Formula	Symmetry	System	Functional	Remark	Result	lab value
Tl$_4$O$_3$	P2$_1$/m	sheet, 2-layer slab	rev-vdW-DF2	-	theoretical E$_{gap}$ 0.98 eV	-
In$_3$P$_2$As	I$\bar{4}$m2	-	PET-OMAD-S (machine-learned potential)	-	atomic volume 26.3 Å3/atom	-
In$_4$S$_5$Se	C2	-	GGA-PBE	-	cell parameter a 11.68 Å; unit cell dimension b 6.702 Å; c lattice constant 7.219 Å; calculated density 4.927 g cm⁻³; average nearest-neighbour interatomic distance 2.599 Å; lattice angle β of the conventional cell 123.5 deg	-
HfZr$_3$N$_4$	Pm$\bar{3}$m	-	PET-OMat-S (machine-learned potential)	-	atomic volume 12.0 Å3/atom	-
θ-aluminum oxide(100)	-	d$_{slab}$ = 11.5 Å	MACE-MPA-0 (machine-learned potential)	-	γ$_{surf}$ 0.63 J/m^2	Al2O3 (phase not stated): mean surface energy 0.905 J/m² (polycrystal)
W2Mo5	C2/m	(001) surface, 15.5 Å film	GGA-PBE	-	electron work function 3.93 eV	-
zinc-blende AlP	F-43m	-	PBEsol+D3(BJ)	-	mean electronic dielectric constant ε$_∞$ 8.292; n$_{avg}$ (long-wavelength limit, mean over directions) 2.880; birefringence Δn (n$_e$ − n$_o$) 0.000	electronic permittivity 7.54, refractive index 3.03 (near band-gap wavelength)
InGaAl2P4	Cm	(010) surface, 9.9 Å film	GGA-PBE	-	γ$_{surf}$ 0.75 J/m^2	-
TiNiSi$_2$	Pmmm	Nb$_{\mathrm{Ti}}$, 1/8 substitution	r²SCAN	-	density of states within about 0.4 eV of the Fermi energy 0.462 states/eV per atom	-
orthorhombic lithium thiogallate(010)	-	d$_{slab}$ = 7.9 Å	GGA-PBEsol	-	conduction band minimum below the vacuum level 3.48 eV	-
CaMnSn(100)	P4/nmm	d$_{slab}$ = 6.7 Å	r²SCAN	not the ground state	electron work function 3.42 eV	-
β-Ag2Te	P21/c	-	GGA-PBEsol	-	atomic volume 21.8 Å3/atom	volume 22.61 Å³/atom (diffraction)